DFT results

CsNa2BN2 [I4/mmm]
functional: r2SCAN
volume: 16.6 Å³ per atom

Ti8Si [I4/mmm]
functional: r2SCAN
lowest optical vibration at Γ: 138 cm⁻¹
highest vibration at Γ, without the longitudinal shift: 305 cm⁻¹

monoclinic In5Pd2Sc4 [#10], (102)-oriented surface
functional: r2SCAN
work function: 4.15 eV

tetragonal Sn2HgMgAs4 [#82]
functional: r2SCAN
density: 5.64 g/cm³
energy above competing phases: -2 meV/atom
cohesive energy: 2.73 eV/atom

Al6Ge5 [R-3c]
functional: Boltzmann equation in r2SCAN
share of the lattice thermal conductivity that is tunnelling between modes at 300 K by the Boltzmann equation in r2SCAN: 4.26 %
ratio of the best direction's lattice thermal conductivity to the worst's at 300 K by the Boltzmann equation in r2SCAN: 1.13
lattice thermal conductivity in its worst direction at 300 K by the Boltzmann equation in r2SCAN: 6.21 W/(m K)
mean width of the phonons, as a share of their frequency, at 300 K by the Boltzmann equation in r2SCAN: 1.93 %
mean lattice thermal conductivity in r2SCAN at 300 K: 6.48 W/(m K)

cubic Al12CdMg16 [#217]
functional: phonons alone in r2SCAN, at 300 K
mean free path of electrons at 300 K in r2SCAN, with any correction for spin-orbit coupling: 12.4 nm
phonon-limited resistivity at 300 K: 16.01 μΩ cm

VMoO5 [P4/n]
functional: r2SCAN+U+rVV10
volume: 12.7 Å³ per atom
lab value: volume = 13.30 Å³/atom (diffraction)

rhombohedral TiMgN2 [#166]
functional: r2SCAN
shear modulus: 170 GPa
Young's modulus: 405 GPa

hexagonal AlPtV [#194]
functional: r2SCAN
net magnetic moment: 0.00 μB per atom

ThRh5As2 [Immm]
functional: r2SCAN, Reuss's bound at 300 K
Reuss bulk modulus at 300 K by r2SCAN: 185.3 GPa

CaGa4O7 [C2/c]
functional: r2SCAN0, of the electrons alone, at long wavelengths
birefringence: 0.036
refractive index: 1.697

monoclinic LaSb3S6 [#11]
functional: r2SCAN+rVV10
bulk modulus: 33 GPa